{"formula": "ceria (ceric oxide)", "case": "(001) in-plane biaxial strain of -2.4%, no out-of-plane cell relaxation", "xc": "r2SCAN", "calculated minimum direct band gap [eV]": 2.413, "experiment": "unstrained CeO2 (fluorite, Fm-3m): smallest direct gap 3.37 eV (powder, diffuse reflectance)"}
{"formula": "RbNaMg2Bi2", "sg": "P4mm", "xc": "HSE06", "calculated minimum direct band gap [eV]": 0.699}
{"formula": "Na2ThAs2", "sg": "P-3m1", "xc": "WC", "calculated minimum direct band gap [eV]": 1.484}
{"formula": "TlHCl2", "sg": "R-3m, No. 166", "xc": "HSE06", "calculated minimum direct band gap [eV]": 5.060}
{"formula": "RbAg2RhF6", "sg": "R-3, No. 148", "case": "under biaxial strain of -0.8% in the (11-20) plane", "xc": "PBEsol", "calculated minimum direct band gap [eV]": 1.532}
{"formula": "GaN (gallium mononitride)", "sg": "R3m, No. 160", "xc": "HSE06", "calculated minimum direct band gap [eV]": 3.083, "experiment": "GaN (2H, P63mc): band gap 3.39 eV (300 K)"}
{"formula": "InAlS2", "sg": "C2/c, No. 15", "xc": "r2SCAN", "calculated minimum direct band gap [eV]": 1.109}
{"formula": "NaGeSb", "sg": "P3m1, No. 156", "xc": "HSE06", "calculated minimum direct band gap [eV]": 1.041, "hole effective mass (harmonic mean over directions) [m0]": 0.318}
{"formula": "Ca3Sc2O6", "sg": "I4/mmm, No. 139", "case": "at the lattice parameters of Ca3Al2O6", "xc": "DD-RSH-CAM", "calculated minimum direct band gap [eV]": 6.189}
{"formula": "Sr2Hf3S8", "sg": "C2/m, No. 12", "case": "under 6 GPa", "xc": "HSE06", "calculated minimum direct band gap [eV]": 2.523}
{"formula": "MoW2N6", "sg": "C222", "xc": "HSE06", "calculated minimum direct band gap [eV]": 1.535}
{"formula": "Li4RaSb2", "sg": "R-3m", "case": "+1% biaxial strain in the (0001) plane, other dimensions held", "xc": "HSEsol", "calculated minimum direct band gap [eV]": 1.596, "strain energy per atom [meV/atom]": 1.328, "direction-averaged in-plane stress σ_ip (positive for tension) [GPa]": 0.825}
{"formula": "AuAlS2", "sg": "Ibam", "xc": "HSE06+D3(BJ)", "calculated minimum direct band gap [eV]": 2.476, "hole effective mass (harmonic mean over directions) [m0]": 0.286}
{"formula": "Mg5SSe4", "sg": "I4/mmm", "case": "+1.5% biaxial strain in the (001) plane", "xc": "CAM-B3LYP", "remark": "doubtful: the k-mesh, or the interpolation on it, may be too coarse", "calculated minimum direct band gap [eV]": 6.165}
{"formula": "Mg3ZnO4", "sg": "Pm-3m", "case": "-1% biaxial strain in the (001) plane", "xc": "N12-SX", "calculated minimum direct band gap [eV]": 5.635}
{"formula": "RbSnScF6", "sg": "P1", "xc": "RS-DDH", "calculated minimum direct band gap [eV]": 7.938}
{"formula": "CuAlCOCl4", "sg": "P-1", "case": "+1% uniaxial strain along [100]", "xc": "ωB97X", "remark": "doubtful: the cell may not be fully relaxed", "calculated minimum direct band gap [eV]": 10.85}
{"formula": "CdZn3SeTe3", "sg": "Amm2", "xc": "TASK", "calculated minimum direct band gap [eV]": 1.506}
{"formula": "GaAl2B2N5", "sg": "Cm", "case": "+5.4% shear strain between [001] and [010]", "xc": "B3LYP", "calculated minimum direct band gap [eV]": 4.960}
{"formula": "zinc-blende ZnSe", "sg": "F-43m", "case": "at 2 GPa", "xc": "HSE06", "calculated minimum direct band gap [eV]": 2.504, "experiment": "ZnSe (F-43m) at ambient pressure: band gap 2.7 eV (bulk)"}
{"formula": "SnS2 (stannic sulfide)", "sg": "Pnnm, No. 58", "xc": "HSE06", "calculated minimum direct band gap [eV]": 0.927, "experiment": "SnS2 (CdI2 type (C6), P-3m1): smallest direct gap 2.88 eV (direct transition, optical absorption)"}
{"formula": "BeCdSe2", "sg": "Cm", "case": "-1.5% biaxial strain in the (010) plane", "xc": "r2SCAN", "calculated minimum direct band gap [eV]": 2.214}
{"formula": "BeAl2SiN4", "sg": "I-42m", "xc": "HSE06", "calculated minimum direct band gap [eV]": 4.712}
{"formula": "Ba2CN2Br2", "sg": "C2/m", "case": "-1.5% biaxial strain in the (001) plane, other dimensions held", "xc": "PBEsol", "calculated minimum direct band gap [eV]": 4.181}
{"formula": "Ga5AlP6", "sg": "C222, No. 21", "xc": "r2SCAN", "calculated minimum direct band gap [eV]": 1.922}
{"formula": "PdP2 (palladium diphosphide)", "sg": "C2/c, No. 15", "case": "at the lattice parameters of NiP2", "xc": "HSEsol", "calculated minimum direct band gap [eV]": 1.238}
{"formula": "SrCa4CdSe6", "sg": "C2/m, No. 12", "xc": "r2SCAN0", "calculated minimum direct band gap [eV]": 3.949}
{"formula": "hexagonal cadmium(II) telluride", "case": "uniaxial [0001] strain of +0.5%", "xc": "HSE06", "calculated minimum direct band gap [eV]": 1.519, "strain energy per atom [meV/atom]": 0.151, "longitudinal stress in uniaxial tension (+) or compression (−) [GPa]": 0.271, "experiment": "CdTe (P63mc): band gap 1.47 eV (film, UV-Vis absorption)"}
{"formula": "rock-salt cadmium monosulfide", "case": "uniaxially strained by +4.5% along [001], zero transverse strain", "xc": "DD-RSH-CAM", "calculated minimum direct band gap [eV]": 2.412, "experiment": "unstrained CdS (wurtzite, P63mc): band gap 2.45 eV (direct)"}
{"formula": "B2NP", "sg": "Pmc21", "case": "+1.2% biaxial strain in the (001) plane", "xc": "LDA", "calculated minimum direct band gap [eV]": 0.894}
{"formula": "InGa2Al3P6", "sg": "Pmm2, No. 25", "case": "at the lattice parameters of InGa2Al3As6", "xc": "DD-PBE0", "calculated minimum direct band gap [eV]": 1.823}
{"formula": "CdZn4S3Te2", "sg": "R3m, No. 160", "case": "under 4 GPa", "xc": "vdW-DF-cx", "calculated minimum direct band gap [eV]": 0.364}